Benchmark for La2SeH4 (R-3m)

Lattice constant a: calculated: PBEsol 4.005 Å | expt.: 4.054 Å (powder, 310 K, in situ neutron diffraction)
Lattice constant c: calculated: PBEsol 22.28 Å | expt.: 22.609 Å (powder, 310 K, in situ neutron diffraction)